Computed values

Crystal  Method  Calculated band gap E_g [eV]  experiment
B1 ScS  revPBE  0.0  band gap = 0 eV (a metal, no gap)